Relaxed structures from a DFT study of Er on Mg's site in MgAl2O4 (Fd-3m)

They can include metastable forms and reference structures, such as a clean host or a free molecule. Learned potentials proposed many of the starting structures, and made any amorphous part.

A periodic cell (Al24ErMg11O48, charge +1), relaxed in r2SCAN:
84
Lattice="-8.0847 -4.0424 4.0424 -4.0424 4.0424 8.0847 -4.0424 8.0847 -4.0424" pbc="T T T"
Al -4.061 6.017 -2.004
O -5.973 6.159 -1.9
O -9.931 3.871 -0.176
O -4.164 6.157 -0.096
O -5.972 7.962 -0.097
Al -2.069 2.04 -0.024
Al -8.035 4.018 -0.021
Al -6.071 6.056 0.006
O -3.942 1.908 0.107
O -6.163 4.146 0.115
O -7.994 5.94 0.117
Mg -7.057 1.008 1
Er -11.117 5.045 1.006
Mg -7.077 9.096 1.006
O -3.938 0.116 1.901
O -10.225 1.935 1.899
O -2.113 1.906 1.901
O -7.99 4.154 1.904
O -6.165 5.944 1.915
Al -2.068 -0.017 2.036
Al -4.042 2.025 2.02
Al -6.061 4.033 2.026
Al -8.037 6.076 2.04
O -8.202 -0.091 2.109
O -5.953 2.126 2.133
O -4.151 3.924 2.133
O -8.18 7.989 2.14
O -12.3 3.871 2.193
O -9.935 6.229 2.188
Mg -5.037 -1.002 3.016
Mg -9.08 3.015 3.042
Mg -5.052 7.072 3.03
O -8.255 -1.85 3.868
O -10.012 -0.09 3.919
O -4.15 2.128 3.93
O -5.951 3.926 3.933
O -8.178 6.181 3.945
O -9.984 7.988 3.942
Al -8.101 0.045 4.02
Al -6.057 2.016 4.035
Al -4.047 4.038 4.039
Al -8.081 8.092 4.043
Al -12.143 4.019 4.09
O -10.218 4.153 4.134
O -12.004 5.941 4.128
Al -10.082 6.076 4.087
O -6.173 8.19 4.148
O -6.178 0.087 4.153
O -7.966 1.913 4.157
O -7.967 10.018 4.156
Mg -7.072 5.044 5.049
Mg -11.116 9.097 5.046
Mg -11.122 1.009 5.064
O -7.967 0.086 5.945
O -6.177 1.913 5.945
O -12.008 4.146 5.961
O -3.924 4.157 5.967
O -10.209 5.944 5.959
O -7.975 8.19 5.95
Al -6.045 0.041 6.076
Al -8.086 2.016 6.065
Al -10.097 4.032 6.061
Al -12.117 6.055 6.053
O -14.023 6.158 6.15
O -9.988 2.125 6.168
O -8.19 3.927 6.171
O -5.968 6.184 6.154
O -12.218 7.961 6.151
Mg -9.106 -1.002 7.084
Mg -5.065 3.02 7.056
Mg -9.094 7.073 7.071
O -8.191 2.127 7.971
O -9.988 3.924 7.971
O -12.218 6.156 7.96
Al -10.101 2.025 8.079
Al -8.082 4.037 8.075
Al -14.126 6.018 8.061
O -10.221 0.116 8.185
O -12.014 1.909 8.181
O -6.154 4.159 8.195
O -10.221 1.905 10.009
Al -10.086 -0.017 10.056
Al -12.145 2.04 10.053
Al -14.151 4.052 10.099

A periodic cell (Al24ErMg11O48, charge -1), relaxed in r2SCAN with forces of up to 0.22 eV/Å left:
84
Lattice="-8.0847 -4.0424 4.0424 -4.0424 4.0424 8.0847 -4.0424 8.0847 -4.0424" pbc="T T T"
Al -4.056 6.033 -2.035
O -5.991 6.138 -1.92
O -9.876 3.816 -0.249
Al -8.035 4.001 -0.059
O -4.169 6.168 -0.129
O -5.987 7.936 -0.099
Al -6.08 6.055 -0.022
O -3.986 1.922 0.125
Al -2.078 2.078 0.112
O -6.17 4.151 0.094
O -8.002 5.942 0.093
Er -11.131 5.096 0.877
Mg -7.088 9.138 0.947
Mg -7.085 0.949 1.028
O -4.054 0.059 1.898
O -10.203 1.933 1.876
O -7.996 4.169 1.876
O -6.169 5.958 1.89
Al -4.146 1.982 2.035
Al -6.087 4.048 2.014
Al -8.048 6.103 2.009
Al -10.065 -0.009 2.056
Al -2.136 -0.027 2.051
O -2.356 1.825 2.067
O -6.023 2.143 2.123
O -12.332 3.873 2.138
O -4.198 3.935 2.094
O -8.142 8.023 2.137
O -8.17 -0.118 2.236
O -9.92 6.287 2.153
Mg -5.167 -1.055 3.024
Mg -9.075 3.024 3.017
Mg -5.02 7.056 3.024
O -10.081 -0.007 3.914
O -4.228 2.11 3.897
O -5.967 3.972 3.904
O -8.153 6.186 3.925
Al -12.145 4.033 4.024
Al -4.008 4.015 3.968
Al -10.078 6.089 4.032
O -9.934 8.01 3.96
Al -8.048 8.097 4.038
Al -6.075 2.063 4.054
O -10.211 4.163 4.095
O -11.995 5.939 4.081
O -7.936 10.019 4.135
Al -8.118 0.062 4.157
O -6.184 0.142 4.209
O -7.961 1.966 4.179
O -6.13 8.168 4.168
O -8.55 -1.548 4.891
Mg -11.152 9.115 4.986
Mg -11.153 1.05 5.074
Mg -7.016 5.103 5.075
O -3.819 3.976 5.785
O -6.1 2.036 5.949
O -11.998 4.127 5.912
O -10.193 5.946 5.913
Al -14.066 8.009 5.913
O -7.956 8.192 5.935
Al -10.093 4.053 6.027
Al -12.092 6.029 6.01
Al -6.018 0.126 6.109
O -7.869 0.333 6.122
Al -8.023 2.124 6.08
O -9.976 2.172 6.128
O -13.966 6.095 6.111
O -12.156 7.907 6.106
O -8.189 4.001 6.153
O -5.919 6.17 6.277
Mg -9.037 -1.063 6.843
Mg -9.096 7.08 7.048
Mg -4.993 3.147 7.077
O -8.157 2.219 7.936
O -10.016 3.94 7.929
O -12.177 6.116 7.939
O -10.161 0.057 8.029
Al -10.064 1.99 8.004
Al -14.092 6.009 8.037
Al -8.116 4.07 8.086
O -11.982 1.887 8.18
O -6.194 4.184 8.24
O -10.022 1.804 9.818
Al -11.989 1.897 10.176

A periodic cell (Al52ErMg25O104, charge +1), relaxed in r2SCAN with forces of up to 0.12 eV/Å left:
182
Lattice="12.1271 4.0424 0 4.0424 0 12.1271 0 -12.1271 4.0424" pbc="T T T"
Mg 9.081 1.002 1.008
O 1.904 -2.112 1.906
O 9.988 -2.121 1.907
O 4.134 0.12 1.904
O 12.238 0.102 1.911
Al 2.027 -4.044 2.027
Al 8.078 -2.016 2.017
Al 6.063 -0.002 2.027
Al 12.105 1.973 2.044
O 3.933 -4.146 2.133
O 6.165 -1.907 2.132
O 7.966 -0.109 2.135
O 10.194 2.112 2.141
Mg 7.072 -5.045 3.026
Mg 3.05 -1.026 3.05
Mg 11.105 -1.008 3.033
O 6.171 -8.193 3.93
O 3.932 -5.955 3.931
O 11.956 -5.89 3.87
O 2.133 -4.148 3.932
O 10.194 -4.129 3.921
O 7.967 -1.907 3.93
O 6.165 -0.109 3.933
Al 8.08 -8.088 4.035
Al 2.028 -6.057 4.036
Al 10.057 -6.04 4.02
Al 4.046 -4.045 4.047
Al 12.106 -3.992 4.019
Al 6.063 -2.023 4.046
Al 8.077 0 4.048
O 12.006 2.111 3.954
O 1.906 0.118 4.137
Al 10.091 2.01 4.056
O 4.136 -10.219 4.159
O 1.905 -7.988 4.158
O 10.012 -7.967 4.158
O 8.184 -6.175 4.152
O 5.955 -3.934 4.153
O 4.157 -2.138 4.161
O 12.24 -2.119 4.152
O 9.988 0.105 4.157
O 8.186 1.909 4.16
Er 1.008 -11.114 5.054
Mg 5.065 -7.06 5.05
Mg 9.083 -3.019 5.055
Mg 5.063 1.011 5.067
Mg 13.141 1.001 5.064
O 1.911 -6.161 5.95
O 10.013 -6.18 5.945
O 12.245 -3.948 5.945
O 5.964 -10.214 5.952
O 8.184 -7.973 5.95
O 4.153 -3.934 5.957
O 5.955 -2.132 5.957
O 8.189 0.108 5.958
O 9.99 1.907 5.962
Al 4.092 -10.081 6.085
Al 10.057 -8.105 6.084
Al 2.043 -8.033 6.085
Al 8.082 -6.057 6.068
Al 6.066 -4.042 6.064
Al 4.046 -2.025 6.068
Al 12.122 -2.016 6.068
Al 2.027 -0.004 6.067
Al 10.101 -0.002 6.066
Al 8.081 2.02 6.071
O 2.193 -9.932 6.235
O 11.956 -8.255 6.236
O 3.954 -8.171 6.184
O 6.179 -5.95 6.176
O 7.98 -4.153 6.172
O 2.132 -1.909 6.17
O 10.217 -1.915 6.172
O 3.932 -0.111 6.172
O 12.014 -0.113 6.175
Mg 7.074 -9.092 7.085
Mg 3.036 -5.049 7.079
Mg 11.102 -5.036 7.089
Mg 7.076 -1.015 7.073
O 3.955 -9.983 7.996
O 2.142 -8.172 7.996
O 10.194 -8.204 7.995
O 7.981 -5.952 7.972
O 6.179 -4.153 7.972
O 3.931 -1.909 7.978
O 12.018 -1.914 7.972
O 10.218 -0.113 7.971
Al 2.044 -10.083 8.134
Al 4.056 -8.068 8.099
Al 12.105 -8.106 8.135
Al 6.069 -6.059 8.089
Al 8.086 -4.041 8.083
Al 10.107 -2.02 8.084
Al 4.036 -0.004 8.081
Al 12.127 0 8.083
Al 14.144 2.02 8.08
O 5.961 -7.968 8.203
O 4.158 -6.163 8.201
O 12.246 -6.18 8.177
O 9.993 -3.927 8.197
O 8.197 -2.132 8.19
O 5.95 0.114 8.185
O 14.038 0.112 8.191
O 12.233 1.912 8.191
Mg 9.084 -7.07 9.107
Mg 5.052 -3.04 9.084
Mg 13.136 -3.017 9.105
Mg 9.106 1.014 9.084
O 4.155 -7.964 10.004
O 12.24 -7.972 10.006
O 5.958 -6.166 10.001
O 14.038 -6.174 10.006
O 8.197 -3.935 9.993
O 10.001 -2.132 9.992
O 4.157 0.118 10.011
O 12.233 0.111 9.992
O 14.03 1.91 9.987
Al 6.065 -8.076 10.113
Al 4.046 -6.054 10.108
Al 12.122 -6.056 10.108
Al 10.106 -4.041 10.104
Al 8.097 -2.031 10.094
Al 6.084 -0.018 10.057
Al 14.145 0.003 10.101
Al 12.123 2.021 10.1
O 6.174 -9.989 10.224
O 7.973 -8.194 10.224
O 10.219 -5.952 10.21
O 12.019 -4.152 10.209
O 3.931 -4.141 10.218
O 6.182 -1.928 10.196
O 14.26 -1.9 10.218
O 7.994 -0.116 10.197
O 10.212 2.135 10.215
Mg 3.031 -9.082 11.117
Mg 11.11 -9.098 11.118
Mg 7.081 -5.051 11.115
Mg 11.117 -1.01 11.109
Mg 15.141 3.016 11.099
O 7.972 -9.992 12.025
O 6.175 -8.192 12.025
O 14.258 -8.195 12.019
O 3.928 -5.942 12.015
O 12.016 -5.948 12.011
O 10.219 -4.153 12.011
O 7.995 -1.928 12.008
O 6.234 -0.168 11.956
O 14.258 -0.099 12.015
O 12.019 2.134 12.014
Al 6.068 -10.097 12.127
Al 8.088 -8.078 12.127
Al 10.107 -6.061 12.124
Al 4.036 -4.04 12.122
Al 12.125 -4.035 12.121
Al 6.085 -2.068 12.107
Al 14.143 -2.011 12.125
Al 8.134 -0.018 12.106
O 4.152 -10.215 12.227
O 10 -7.971 12.236
O 8.198 -6.167 12.236
O 5.953 -3.939 12.241
O 14.034 -3.922 12.23
O 4.159 -2.11 12.246
O 12.232 -2.124 12.232
O 10.006 0.117 12.238
Mg 5.055 -7.058 13.126
Mg 13.126 -7.075 13.125
Mg 9.106 -3.041 13.138
O 8.203 -7.963 14.034
O 9.999 -6.168 14.037
O 12.229 -3.924 14.031
O 5.945 -10.22 14.057
Al 4.019 -10.082 14.099
Al 10.11 -8.078 14.144
Al 8.09 -6.057 14.145
Al 14.134 -4.026 14.134
O 3.922 -8.171 14.236
O 14.237 -5.941 14.236
O 12.02 -8.193 14.258
O 6.175 -5.953 14.258
Mg 7.091 -9.075 15.14
Al 10.109 -10.098 16.163

A periodic cell (Al24ErMg11O48, charge +1), relaxed in HSE06:
84
Lattice="-8.0847 -4.0424 4.0424 -4.0424 4.0424 8.0847 -4.0424 8.0847 -4.0424" pbc="T T T"
Al -4.064 6.017 -2.002
O -5.976 6.156 -1.898
O -9.925 3.865 -0.183
O -4.166 6.154 -0.093
O -5.975 7.958 -0.093
Al -2.07 2.042 -0.025
Al -8.033 4.016 -0.023
Al -6.071 6.054 0.006
O -3.939 1.909 0.108
O -6.166 4.144 0.114
O -7.993 5.938 0.119
Mg -7.056 1.008 0.999
Er -11.116 5.046 1.006
Mg -7.078 9.097 1.005
O -3.936 0.116 1.901
O -10.225 1.935 1.897
O -2.115 1.904 1.901
O -7.989 4.153 1.904
O -6.167 5.943 1.915
Al -2.07 -0.02 2.039
Al -4.043 2.025 2.021
Al -6.061 4.032 2.026
Al -8.035 6.078 2.043
O -8.204 -0.088 2.108
O -5.953 2.127 2.134
O -4.152 3.923 2.134
O -8.177 7.992 2.142
O -12.306 3.865 2.198
O -9.928 6.236 2.194
Mg -5.037 -1.002 3.016
Mg -9.079 3.014 3.043
Mg -5.052 7.072 3.03
O -8.26 -1.844 3.862
O -10.014 -0.088 3.918
O -4.152 2.129 3.93
O -5.951 3.926 3.932
O -8.176 6.182 3.947
O -9.981 7.991 3.946
Al -8.102 0.046 4.02
Al -6.057 2.017 4.035
Al -4.048 4.038 4.038
Al -8.079 8.092 4.043
Al -12.145 4.016 4.09
O -10.218 4.153 4.134
O -12.003 5.938 4.128
Al -10.08 6.078 4.088
O -6.172 8.194 4.148
O -6.177 0.089 4.156
O -7.965 1.911 4.157
O -7.965 10.02 4.157
Mg -11.117 9.097 5.045
Mg -11.123 1.008 5.065
Mg -7.072 5.044 5.05
O -7.966 0.089 5.945
O -6.177 1.91 5.945
O -12.008 4.144 5.957
O -3.924 4.159 5.965
O -10.208 5.943 5.955
O -7.974 8.194 5.95
Al -6.042 0.043 6.08
Al -8.087 2.017 6.065
Al -10.096 4.032 6.06
Al -12.117 6.054 6.052
O -14.021 6.155 6.146
O -12.215 7.958 6.147
O -9.989 2.127 6.169
O -8.19 3.927 6.171
O -5.969 6.186 6.153
Mg -9.106 -1.001 7.085
Mg -5.066 3.02 7.056
Mg -9.093 7.072 7.071
O -8.192 2.129 7.97
O -9.988 3.923 7.97
O -12.215 6.153 7.957
Al -10.101 2.026 8.079
Al -8.084 4.038 8.074
Al -14.124 6.017 8.058
O -10.221 0.116 8.187
O -12.014 1.908 8.183
O -6.156 4.159 8.198
O -10.221 1.904 10.007
Al -10.083 -0.02 10.053
Al -12.147 2.043 10.052
Al -14.151 4.052 10.098

A periodic cell (Al24ErMg11O48, net moment 1 μB), relaxed in HSE06 with forces of up to 0.26 eV/Å left:
84
Lattice="-8.0847 -4.0424 4.0424 -4.0424 4.0424 8.0847 -4.0424 8.0847 -4.0424" pbc="T T T"
Al -2.027 4.048 -2.018
Al -4.053 6.041 -2.02
O -5.962 6.151 -1.903
O -9.899 3.8 -0.193
O -4.151 6.167 -0.107
O -5.958 7.963 -0.096
Al -2.101 2.033 -0.013
Al -8.016 4.016 -0.03
Al -6.046 6.055 0.002
O -3.967 1.894 0.119
O -6.144 4.132 0.119
O -7.909 5.937 0.121
Er -11.007 5.113 0.947
Mg -7.047 0.992 1.014
Mg -7.079 9.098 0.986
O -3.977 0.086 1.928
O -10.212 1.923 1.896
O -2.159 1.895 1.914
O -7.987 4.158 1.903
O -6.143 5.939 1.926
Al -2.081 -0.026 2.038
Al -4.065 2.002 2.038
Al -6.057 4.035 2.024
Al -8.014 6.091 2.038
O -8.201 -0.102 2.125
O -5.967 2.14 2.137
O -4.159 3.919 2.132
O -8.161 8.003 2.147
O -12.318 3.88 2.169
O -9.898 6.261 2.252
Mg -9.087 3.02 3.036
Mg -5.042 7.081 3.025
Mg -5.13 -1.083 3.093
O -8.345 -1.862 3.889
O -10.029 -0.084 3.922
O -4.163 2.144 3.939
O -5.959 3.932 3.934
Al -8.099 0.036 4.032
Al -6.07 2.042 4.047
Al -4.049 4.037 4.035
O -8.155 6.195 3.957
O -9.971 8.013 3.957
Al -8.073 8.099 4.049
Al -12.136 4.034 4.057
O -10.21 4.161 4.134
O -11.995 5.95 4.13
Al -10.069 6.092 4.097
O -7.953 10.01 4.149
O -6.175 0.188 4.167
O -7.989 1.925 4.169
O -6.161 8.188 4.153
Mg -11.124 9.114 5.045
Mg -11.136 1.006 5.061
Mg -7.074 5.042 5.058
O -7.964 0.09 5.949
O -12.002 4.145 5.942
O -6.186 1.939 5.97
O -3.921 4.157 5.971
O -10.202 5.946 5.953
Al -12.113 6.049 6.046
O -7.97 8.198 5.951
Al -6.032 0.062 6.079
Al -8.091 2.023 6.065
Al -10.099 4.033 6.052
O -14.01 6.141 6.131
O -12.205 7.954 6.143
O -10 2.123 6.159
O -8.203 3.93 6.171
O -5.982 6.187 6.153
Mg -9.108 -1.024 7.065
Mg -5.062 3.036 7.084
Mg -9.086 7.071 7.066
O -12.188 6.135 7.95
O -8.204 2.12 7.953
O -10.006 3.922 7.951
Al -10.115 2.013 8.051
Al -8.108 4.021 8.093
Al -14.109 6.001 8.053
O -10.23 0.088 8.163
O -12.036 1.895 8.172
O -6.202 4.145 8.202
O -10.217 1.897 9.902
Al -10.074 -0.019 10.044
Al -12.14 2.033 10.066

A periodic cell (Al24ErMg11O48, charge -1), relaxed in HSE06:
84
Lattice="-8.0847 -4.0424 4.0424 -4.0424 4.0424 8.0847 -4.0424 8.0847 -4.0424" pbc="T T T"
Al -4.056 6.035 -2.034
O -5.992 6.14 -1.918
O -9.87 3.81 -0.252
Al -8.033 3.998 -0.058
O -4.173 6.168 -0.127
O -5.989 7.936 -0.098
Al -6.082 6.056 -0.021
O -3.983 1.922 0.124
Al -2.08 2.079 0.106
O -6.171 4.151 0.095
O -8.003 5.939 0.094
Er -11.132 5.093 0.874
Mg -7.089 9.137 0.947
Mg -7.085 0.949 1.028
O -4.052 0.057 1.897
O -10.204 1.932 1.873
O -7.993 4.167 1.876
O -6.169 5.958 1.891
Al -4.146 1.98 2.033
Al -6.087 4.048 2.016
Al -8.048 6.102 2.011
Al -10.068 -0.009 2.053
Al -2.136 -0.028 2.052
O -2.357 1.824 2.067
O -6.022 2.142 2.125
O -12.337 3.87 2.144
O -4.198 3.933 2.096
O -8.14 8.023 2.139
O -8.175 -0.117 2.233
O -9.917 6.287 2.158
Mg -5.164 -1.055 3.023
Mg -9.077 3.024 3.017
Mg -5.019 7.056 3.027
O -10.088 0.002 3.908
O -4.229 2.111 3.895
O -5.965 3.968 3.903
O -8.152 6.187 3.926
Al -12.145 4.033 4.023
Al -4.007 4.017 3.967
Al -10.077 6.087 4.031
O -9.933 8.01 3.96
Al -8.048 8.097 4.038
Al -6.076 2.061 4.055
O -10.21 4.161 4.1
O -11.993 5.938 4.083
O -7.935 10.02 4.135
Al -8.12 0.063 4.153
O -6.186 0.139 4.209
O -7.963 1.962 4.178
O -6.131 8.171 4.165
O -8.562 -1.537 4.886
Mg -11.149 9.115 4.988
Mg -11.156 1.052 5.075
Mg -7.014 5.103 5.074
O -3.821 3.974 5.78
O -6.1 2.032 5.949
O -11.997 4.128 5.91
O -10.193 5.945 5.912
Al -14.067 8.01 5.912
O -7.959 8.196 5.933
Al -10.09 4.051 6.029
Al -12.092 6.03 6.011
Al -6.016 0.124 6.108
O -7.866 0.336 6.121
Al -8.022 2.126 6.079
O -9.976 2.171 6.129
O -13.966 6.095 6.108
O -12.156 7.908 6.105
O -8.187 4.002 6.155
O -5.922 6.175 6.275
Mg -9.037 -1.061 6.846
Mg -9.096 7.082 7.046
Mg -4.993 3.146 7.075
O -8.155 2.218 7.935
O -10.014 3.941 7.929
O -12.175 6.114 7.937
O -10.161 0.058 8.031
Al -10.065 1.992 8.004
Al -14.09 6.009 8.036
Al -8.116 4.069 8.086
O -11.982 1.889 8.191
O -6.193 4.185 8.241
O -10.018 1.806 9.814
Al -11.983 1.893 10.188

A periodic cell (Al24ErMg11O48, charge +1), relaxed in DD-RSH-CAM:
84
Lattice="-8.0847 -4.0424 4.0424 -4.0424 4.0424 8.0847 -4.0424 8.0847 -4.0424" pbc="T T T"
Al -4.065 6.017 -2.001
O -5.974 6.158 -1.893
O -9.92 3.86 -0.189
O -4.172 6.156 -0.095
O -5.973 7.953 -0.095
Al -2.071 2.043 -0.026
Al -8.034 4.014 -0.024
Al -6.072 6.053 0.007
O -3.934 1.906 0.111
O -6.172 4.146 0.118
O -7.991 5.935 0.123
Mg -7.057 1.008 0.999
Er -11.116 5.045 1.006
Mg -7.077 9.096 1.006
O -3.931 0.119 1.898
O -10.229 1.933 1.894
O -2.117 1.901 1.898
O -7.986 4.156 1.901
O -6.173 5.939 1.912
Al -2.07 -0.022 2.04
Al -4.043 2.026 2.021
Al -6.061 4.032 2.026
Al -8.035 6.079 2.044
O -8.209 -0.09 2.11
O -5.949 2.131 2.137
O -4.156 3.92 2.138
O -8.179 7.99 2.147
O -12.312 3.86 2.203
O -9.923 6.241 2.2
Mg -5.036 -1 3.014
Mg -9.078 3.012 3.044
Mg -5.052 7.073 3.03
O -8.265 -1.838 3.857
O -10.012 -0.09 3.913
O -4.155 2.132 3.926
O -5.948 3.922 3.928
O -8.178 6.188 3.945
O -9.976 7.99 3.944
Al -8.103 0.046 4.019
Al -6.057 2.017 4.035
Al -4.048 4.038 4.038
Al -8.078 8.093 4.044
Al -12.146 4.014 4.09
O -10.221 4.156 4.136
O -11.999 5.935 4.131
Al -10.078 6.079 4.088
O -6.181 0.092 4.159
O -7.962 1.905 4.16
O -6.176 8.2 4.151
O -7.961 10.018 4.161
Mg -11.116 9.097 5.045
Mg -11.123 1.008 5.065
Mg -7.072 5.044 5.05
O -7.962 0.092 5.942
O -6.181 1.905 5.942
O -10.21 5.94 5.95
O -7.971 8.2 5.947
O -12.005 4.147 5.951
O -3.921 4.162 5.962
Al -6.041 0.043 6.081
Al -8.087 2.017 6.065
Al -10.096 4.032 6.06
Al -12.116 6.053 6.051
O -14.016 6.157 6.148
O -12.217 7.953 6.149
O -9.985 2.13 6.173
O -8.194 3.923 6.175
O -5.967 6.191 6.155
Mg -9.108 -0.999 7.087
Mg -5.068 3.019 7.055
Mg -9.093 7.073 7.07
O -8.196 2.132 7.967
O -9.984 3.92 7.966
O -12.217 6.155 7.951
Al -10.101 2.026 8.079
Al -8.084 4.038 8.074
Al -14.123 6.018 8.057
O -10.225 0.119 8.192
O -12.011 1.906 8.188
O -6.159 4.162 8.201
O -10.225 1.901 10.004
Al -10.082 -0.022 10.053
Al -12.148 2.044 10.052
Al -14.152 4.054 10.098

A periodic cell (Al24ErMg11O48, charge -1), relaxed in DD-RSH-CAM with forces of up to 0.10 eV/Å left:
84
Lattice="-8.0847 -4.0424 4.0424 -4.0424 4.0424 8.0847 -4.0424 8.0847 -4.0424" pbc="T T T"
Al -4.06 6.037 -2.029
O -5.994 6.143 -1.91
O -9.865 3.809 -0.25
Al -8.035 3.997 -0.056
O -4.18 6.17 -0.123
O -5.989 7.932 -0.098
Al -6.085 6.057 -0.018
O -3.977 1.916 0.127
Al -2.081 2.081 0.106
O -6.179 4.153 0.099
O -8.001 5.934 0.103
Er -11.14 5.099 0.879
Mg -7.081 0.956 1.024
Mg -7.087 9.135 0.953
O -4.042 0.059 1.891
O -10.209 1.935 1.873
O -7.987 4.167 1.878
O -6.176 5.953 1.891
Al -4.139 1.979 2.036
Al -6.084 4.045 2.018
Al -8.047 6.101 2.017
Al -10.073 -0.003 2.054
Al -2.133 -0.028 2.054
O -2.358 1.817 2.06
O -6.01 2.142 2.127
O -4.2 3.93 2.101
O -8.144 8.02 2.145
O -8.183 -0.11 2.23
O -12.341 3.863 2.158
O -9.908 6.289 2.171
Mg -5.156 -1.057 3.014
Mg -9.074 3.021 3.023
Mg -5.024 7.06 3.027
O -10.093 0.006 3.899
O -4.228 2.109 3.891
O -5.961 3.961 3.901
O -8.154 6.195 3.929
Al -12.146 4.031 4.029
Al -4.004 4.011 3.964
Al -10.074 6.088 4.036
O -9.93 8.01 3.957
Al -8.051 8.102 4.04
Al -6.071 2.057 4.053
O -10.211 4.163 4.105
O -11.987 5.931 4.083
O -7.933 10.021 4.142
Al -8.123 0.065 4.151
O -6.189 0.137 4.212
O -7.956 1.956 4.182
O -6.138 8.183 4.168
O -8.574 -1.524 4.877
Mg -11.146 9.114 4.992
Mg -11.156 1.053 5.073
Mg -7.019 5.096 5.073
O -3.819 3.979 5.767
O -6.101 2.023 5.942
O -11.994 4.133 5.908
O -10.196 5.942 5.909
O -7.961 8.206 5.93
Al -10.09 4.051 6.031
Al -12.092 6.032 6.008
Al -6.017 0.12 6.108
O -7.86 0.337 6.114
Al -8.02 2.118 6.081
O -9.973 2.175 6.135
O -13.962 6.102 6.11
O -12.161 7.904 6.107
O -8.19 3.99 6.159
O -5.929 6.184 6.272
Mg -9.04 -1.058 6.839
Mg -4.993 3.14 7.063
Mg -9.094 7.082 7.05
O -8.156 2.217 7.93
O -10.006 3.937 7.926
O -12.179 6.117 7.932
O -10.163 0.061 8.034
Al -10.061 1.989 8.002
Al -14.089 6.014 8.039
Al -8.111 4.065 8.087
O -11.978 1.884 8.182
O -6.192 4.188 8.246
O -10.024 1.805 9.802
Al -10.026 -0.072 9.955
Al -11.987 1.896 10.16

A periodic cell (Al24ErMg11O48, net moment 1 μB), relaxed in DD-RSH-CAM:
84
Lattice="-8.0847 -4.0424 4.0424 -4.0424 4.0424 8.0847 -4.0424 8.0847 -4.0424" pbc="T T T"
Al -2.028 4.05 -2.02
Al -4.057 6.043 -2.013
O -5.963 6.15 -1.899
O -9.897 3.793 -0.197
O -4.159 6.162 -0.101
O -5.96 7.958 -0.092
Al -2.093 2.035 -0.017
Al -8.019 4.016 -0.03
Al -6.047 6.054 0.004
O -3.954 1.895 0.119
O -6.151 4.131 0.123
O -7.894 5.932 0.128
Er -11.009 5.122 0.937
Mg -7.045 0.995 1.01
Mg -7.08 9.097 0.989
O -3.965 0.089 1.924
O -10.218 1.921 1.895
O -2.159 1.891 1.91
O -7.984 4.158 1.902
O -6.152 5.934 1.927
Al -2.074 -0.029 2.043
Al -4.061 2.002 2.036
Al -6.057 4.033 2.024
Al -8.021 6.09 2.039
O -8.205 -0.1 2.123
O -5.959 2.143 2.14
O -4.162 3.915 2.136
O -12.319 3.873 2.18
O -8.165 8.001 2.152
O -9.901 6.259 2.258
Mg -9.086 3.018 3.039
Mg -5.046 7.08 3.025
Mg -5.135 -1.089 3.101
O -8.349 -1.854 3.879
O -10.029 -0.081 3.914
O -4.163 2.148 3.935
O -5.955 3.927 3.932
Al -8.098 0.037 4.029
Al -6.069 2.042 4.047
Al -4.048 4.037 4.034
O -8.158 6.2 3.957
O -9.967 8.012 3.956
Al -8.074 8.099 4.049
Al -12.14 4.028 4.057
O -10.216 4.16 4.139
O -11.994 5.942 4.134
Al -10.07 6.091 4.092
O -6.178 0.203 4.17
O -7.987 1.922 4.172
O -6.165 8.199 4.154
O -7.953 10.008 4.157
Mg -11.125 9.112 5.045
Mg -11.133 1.006 5.064
Mg -7.075 5.044 5.056
O -7.964 0.093 5.945
O -11.999 4.146 5.936
O -10.204 5.944 5.943
O -7.968 8.207 5.948
O -6.189 1.931 5.969
O -3.92 4.161 5.968
Al -12.113 6.048 6.046
Al -6.034 0.056 6.078
Al -8.089 2.024 6.065
Al -10.098 4.035 6.053
O -14.004 6.143 6.131
O -12.208 7.949 6.144
O -9.995 2.128 6.166
O -8.205 3.927 6.174
O -5.982 6.194 6.15
Mg -9.109 -1.023 7.069
Mg -5.064 3.032 7.081
Mg -9.086 7.071 7.066
O -8.205 2.126 7.948
O -9.996 3.92 7.947
O -12.19 6.136 7.943
Al -10.114 2.014 8.052
Al -8.104 4.023 8.094
Al -14.109 6.006 8.053
O -10.234 0.09 8.167
O -12.035 1.893 8.173
O -6.201 4.148 8.207
O -10.221 1.894 9.889
Al -10.075 -0.018 10.045
Al -12.14 2.036 10.063
